Simulation summary

VASP (PBE) predicts that (2/3 ML As + 1/3 ML P)/Si(111) under an applied strain of +0.7% has a surface grafting energy of -0.316 eV per site, an E<sub>vac</sub> − E<sub>VBM</sub> of 5.25 eV and a vacuum level relative to the conduction band minimum of 4.72 eV.

Our DFT code (r2SCAN) gives GaSb:Zn (N_Zn = 10^18.87 cm⁻³, T<sub>growth</sub> = 400 °C, anion share = 0.6) (remark: in holes, at the solubility limit) a log10 doping limit (cm⁻³) of 20.58.

r²SCAN gives Heusler Fe<sub>2</sub>VAl a calculated VBM–CBM gap of 0.17 eV.

PBE predicts that CrIr<sub>3</sub> (Pm-3m) has a theoretical density of 18.74 g/cm³, a decomposition energy ΔE<sub>d</sub> (compound minus competing phases) of -109 meV/atom, an E<sub>coh</sub> of 6.76 eV atom⁻¹ and a DOS at the Fermi level of 0.76 per eV per atom.

r²SCAN predicts that Tl<sub>2</sub>PtF<sub>6</sub> (P-3m1) has a magnetic moment of 0.00 μB per atom.

r²SCAN gives KY<sub>2</sub>AgS<sub>4</sub> (R3m) a V/N of 24.6 Å3/atom.

VASP (PBEsol with hybrid band edges) predicts that Si, doped with 10^17.5 cm⁻³ In and 10^20 cm⁻³ As, grown at 1200 °C with 10^−3 bar of hydrogen (remark: in holes, at the solubility limit) has a log10 doping limit (cm⁻³) of 0.8359.

r2SCAN+U ΔSCF, scaled to measurement predicts that Rb6Ba3P4S16 (P-42m) (site: Ba1) has a lowest Eu²⁺ 4f–5d absorption energy of 2.66 eV and an E<sub>em</sub>(Eu²⁺, 5d→4f) of 2.06 eV.

r²SCAN predicts that the (0 0 1) surface plane of BaAl<sub>2</sub>Si<sub>2</sub> (I4/mmm) (alternative slab cut) has a surface energy of 1.04 J/m2.

r²SCAN gives the (130) surface of CrB-type ZrAl (Cmcm) a surface energy of 1.90 J/m2.

r2SCAN+rVV10 gives Ba3Te4I2 (C2/c) a calculated VBM–CBM gap of 1.31 eV.

r²SCAN gives CaY<sub>2</sub>Se<sub>4</sub> (Imma) a V/N of 28.4 Å3/atom.

r²SCAN predicts that BeZrN<sub>2</sub> (P3m1) has a V/N of 10.6 Å3/atom.

Measurements on LiCl (Fm-3m) find a formation enthalpy of -408.27 kJ/mol (powder, 298.15 K, solution calorimetry). HSE06+D3 gives LiCl (Fm-3m) a formation energy per atom of -2.09 eV atom⁻¹.

RPBE harmonic vibrations gives the Ag<sub>3</sub>Pd/Pt/Os(0001) surface (T = 0 °C) an adsorbate–substrate stretch frequency of on-top CO of 425 cm⁻¹.

r²SCAN predicts that Y2O2Se (P-3m1) has a formation energy per atom of -3.42 eV atom⁻¹.

r²SCAN gives Pd<sub>9</sub>Tl<sub>2</sub>Pb (I4mm) a formation energy per atom of -0.26 eV atom⁻¹.

r2SCAN ΔSCF with a full core hole gives H3CO–Si(O)(O)–Si–OH dimers at +2% strain an oxygen 1s binding-energy shift ΔE<sub>B</sub> of 0.12 eV and a Si 2p CLS (left atom) of 2.32 eV.

When CaZnGe2O6 (C2/c) is measured, the volume is 12.01 Å³/atom (298 K, diffraction). r²SCAN gives pyroxene CaZnGe<sub>2</sub>O<sub>6</sub> a V/N of 11.9 Å3/atom.

r2SCAN ΔSCF with a full core hole gives the NH-bridged dimer NC–Si(O)–NH–Si–CCH subjected to +1% strain a Si 2p binding energy shift of the right atom of 1.02 eV.

PBE predicts that the (0 0 1) surface plane of PaOS (P4/nmm) has a vacuum work function of 4.35 eV.

PBE predicts that ordered Ba<sub>0.5</sub>Sr<sub>0.5</sub>Ge (Pmmn) has a formation energy per atom of -0.62 eV atom⁻¹.

Measurements on SrB4O7 (Pmn21) find an optical gap of 10.33 eV (orthorhombic Pmn21, optical absorption edge). DD-r2SCANH with spin-orbit coupling predicts that SrB4O7 (Pmn21) has a calculated VBM–CBM gap of 11.24 eV.

r2SCAN+rVV10 predicts that CaO2 (I4/mmm) has a magnetic moment of 0.00 μB per atom.

PBEsol gives ErZrOs2 (P4/mmm) (remark: 4f moments left out) a magnetic moment of 0.00 μB per atom.

r²SCAN predicts that Ru: the Ru(0001) surface with 1 N, 1 O, 1 Ru and 1 H added, structure 1d8caa has an energy referenced to the starting point of -1.51 eV.

HSE (32% exact exchange) gives tin-doped Al<sub>20</sub>Ga<sub>26</sub>B<sub>2</sub>N<sub>48</sub> subjected to +2% strain a ΔE vs. unstrained binaries of 85 meV per cation.

r2SCAN+rVV10 gives LiAuO<sub>2</sub> (I4<sub>1</sub>22) a calculated VBM–CBM gap of 2.00 eV.

HSE06 gives Ba<sub>2</sub>ZnBi<sub>2</sub> (Ibam) a calculated minimum direct energy gap of 0.82 eV.

PBE predicts that the (1 0 3) surface plane of SrNi<sub>2</sub>Ge<sub>2</sub> (I4/mmm) (nonmagnetic calculation) has a surface energy of 0.80 J/m2.

r2SCAN+rVV10 gives ThPt3Al2 (P6/mmm) a V/N of 17.7 Å3/atom.

r²SCAN gives a (110) slab of TmPd₂In (Fm-3m) a vacuum work function of 3.82 eV.